{"formula": "Ti3CN2", "sg": "C2/m", "xc": "r²SCAN", "ΔH_f [eV per atom]": -1.70}
{"formula": "LaGa2", "sg": "P6/mmm", "xc": "PET-OMAD-S (machine-learned potential)", "ΔH_f [eV per atom]": -0.64, "experiment": "formation enthalpy -207.6 kJ/mol (298 K, direct synthesis calorimetry)"}
{"formula": "CrB-type zirconium monosilicide", "xc": "PET-OMAD-S (machine-learned potential)", "ΔH_f [eV per atom]": -1.03, "experiment": "ZrSi (FeB type, Pnma): formation enthalpy -37 kcal/mol (298 K)"}
{"formula": "GaAl2NAs2", "sg": "Imm2", "xc": "GGA-PBE", "ΔH_f [eV per atom]": -0.45}